When hexagonal Mg8ZnN6 (P63/mcm) is calculated with DFT (r2SCAN), the net magnetization is 0.00 μ_B/atom.
When rock-salt ScBi is calculated with DFT (r2SCAN), the formation energy per atom is -0.84 eV/atom.
When the Ni2SiO4 spinel (100) surface is calculated with r2SCAN+U+rVV10, the valence band maximum below the vacuum level is 6.83 eV.
When monoclinic Sr3La4O9 (Cc) is calculated with an estimate of Ce³⁺'s light (PBEsol ΔSCF and a learned potential's force constants), the estimated Ce³⁺ Stokes shift is 0.41 eV and the est. emission FWHM per band (Ce³⁺ doublet, 300 K) is 261 meV.
When the tetragonal V2Ga5 (210) surface (P4/mbm) is calculated with DFT (r2SCAN), the γ_surf is 1.43 J/m^2.
We ran DFT (r2SCAN) on tetragonal ScSi2 (I41/amd) and found that its G is 22 GPa and its elastic modulus is 62 GPa.
When orthorhombic Sm2PdO4 (Cmce) is calculated with hybrid DFT (HSE06) (remark: 4f levels left out), the computed bandgap energy is 1.68 eV.
We ran RPBE on the triclinic Ba9Nb10O30 (001) surface (P-1) and found that its ΔE_C (RPBE) is 4.20 eV.
We ran r2SCAN, of the electrons alone, at long wavelengths on orthorhombic CaLaGa3O7 (Cmm2) and found that its n_max − n_min is 0.048 and its optical refractive index is 1.859.
We ran DFT (r2SCAN) on Pd7Ga3 (C2/m) and found that its V/N is 14.7 Å^3/atom.
When the orthorhombic Fe2Ni (001) surface (Cmcm) is calculated with DFT (r2SCAN), the electron work function is 4.55 eV.
When monoclinic Sr2V3O9 (Cc) is calculated with r2SCAN+U, the formation energy of a surface O vacancy is 3.06 eV.
When chalcopyrite ZnGeP2 (I-42d) is calculated with DD-r2SCANH with spin-orbit coupling, the DD-r2SCANH minimum direct gap minus fundamental gap is 0.18 eV.
When triclinic Rb2Sn3O7 (P-1) is calculated with DFT (r2SCAN), the computed bandgap energy is 2.91 eV.
We ran r2SCAN+rVV10 on cubic KRh4As12 (Im-3) and found that its bulk modulus K is 126 GPa.
We ran DFT (r2SCAN) on tetragonal HfTa2 (I4/mmm) and found that its G is 57 GPa and its elastic modulus is 152 GPa.